crystal & space group & case & functional & remark & result & measured \\
\hline
Co$_3$Ir & Pmm2, orthorhombic & - & LAK & - & density of states within about 0.2 eV of the Fermi level 0.670 states/eV per atom; spin polarisation near the Fermi level -51.36 %; largest spin moment on one atom 2.019 μB & - \\
InSc3O6 & Cm & - & DFT (LDA) & doubtful: it includes the strain energy of another functional's geometry & formation energy -3.3 eV/atom & - \\
La2MoN2O2 & P-6m2 & at 2.5 GPa & CHGNet 0.3.0 (machine-learned potential) & - & volume 16 Å³/atom & - \\
Zn$_3$S$_2$Se & P3m1, trigonal & - & DFT-PBEsol & - & lowest optical phonon at the zone centre (negative if imaginary) 57.04 cm⁻¹ & - \\
SnO$_2$ & P4$_2$/nmc, tetragonal & - & vdW-DF-cx & - & theoretical smallest direct gap 0.535 eV & SnO2 (P42/mnm): band gap 3.6 eV (300 K, optical) \\
Ge$_2$SiN$_4$ & R3m, rhombohedral & - & DFT-PBE & - & lattice constant a 5.757 Å; lattice constant c 14.09 Å; density 5.651 g/cm³; mean distance to the nearest neighbour 1.882 Å & - \\
LaYAl2O6 & R32 & +2.4% uniaxial strain along [0001] & vdW-DF-cx & - & hole mass (harmonic mean over directions) 1.671 m_e & - \\
KAgMnS$_2$ & I$\bar{4}$m2, tetragonal & - & PW91 & not the ground state & theoretical band gap 0.8 eV & - \\
hexagonal CrSi$_2$ & - & uniaxially strained by +1.2% along [0001] & DFT-PBE & - & theoretical band gap 0.4 eV & unstrained CrSi2 (P6222): band gap 0.3 eV (approximate value) \\
AuSn2Sb2 & C222 & -0.75% uniaxial strain along [100] & DFT-PBEsol & - & density of states within about 0.2 eV of the Fermi level 0.495 states/eV per atom; energy relative to the unstrained cell 0.229 meV/atom; uniaxial stress, positive in tension -0.404 GPa & - \\
LiBiF$_4$ & R$\bar{3}$m, rhombohedral & - & PET-MAD-S 1.6+D3(BJ) (machine-learned potential) & - & shear modulus (Hill average) 19.57 GPa; Young's modulus (Hill average) 52.17 GPa; elastic constant C11 114.0 GPa; elastic constant C12 68.27 GPa; elastic constant C13 32.77 GPa; elastic constant C33 46.37 GPa & - \\
BaYbPBr & R3m & -1.2% uniaxial strain along [0001] & DFT-PBE & 4f levels left out & theoretical smallest direct gap 1.449 eV & - \\